DFT results

We ran r2SCAN on Ca4Hf3O10 in I4/mmm, No. 139 and found that its volume is 13.7 Å³ per atom. We ran BEEF-vdW on CrCo2PdN in P4/mmm, No. 123 and found that its volume is 11.4 Å³ per atom. We ran optPBE-vdW on YHfTi2N4 in P2/m, No. 10 and found that its theoretical band gap is 0.00 eV. We ran r2SCAN+rVV10 on Hf2FeSi in Pmmn (remark: doubtful: it includes the strain energy of another functional's geometry) and found that its energy relative to the Cmcm structure is 29.03 meV/atom. We ran PBEsol on CsSbH in C2/m, No. 12 and found that its volume is 32.4 Å³ per atom. When NiAu2InBi in P3m1 is calculated with LDA (remark: doubtful: it includes the strain energy of another functional's geometry), the energy of formation is 0.17 eV per atom. We ran MACE-MPA-0 (machine-learned potential) on V2Pd3Au3 in Fmmm, No. 69 and found that its volume is 16.2 Å³ per atom. We ran OFR2 on TiAgAl3 in P3m1, No. 156 (at p = 10 GPa) and found that its density of states within about 0.2 eV of the Fermi level is 0.571 states/eV per atom. When Ag3Zn2F7 in I4/mmm, No. 139 is calculated with r2SCAN, the energy of formation is -1.85 eV per atom. We ran r2SCAN on BiF3 in P63/mmc, No. 194 (at p = 10 GPa) and found that its theoretical smallest direct gap is 6.154 eV. When Co5Ir in P4/mmm (-1.5% biaxial strain in the (001) plane) is calculated with LDA, the net moment is 1.16 μB per atom. We ran SevenNet-0 (machine-learned potential) on Li3VO4 in I-43m, No. 217 and found that its volume is 8.8 Å³ per atom. In the lab, Li3VO4 (Pmn21) shows a volume of 10.65 Å³/atom (diffraction). We ran PBEsol on CsNiO2 in Cmcm, No. 63 (opposite spins on successive (110) layers) and found that its net moment is 0.00 μB per atom. We ran PET-OMat-S (machine-learned potential) on Cu2PbSe2Te in Imm2, No. 44 and found that its energy of formation is -0.17 eV per atom. When C14H8Se2 in Pbca, No. 61 (at p = 4 GPa) is calculated with r2SCAN+D3(BJ), the mean electron mass is 1.42 electron masses. When ordered Ga0.75Al0.25Se0.75S0.25 in P3m1, No. 156 (under biaxial strain of +0.75% in the (0001) plane) is calculated with PET-MAD-S 1.6+D3(BJ) (machine-learned potential), the volume is 23.9 Å³ per atom.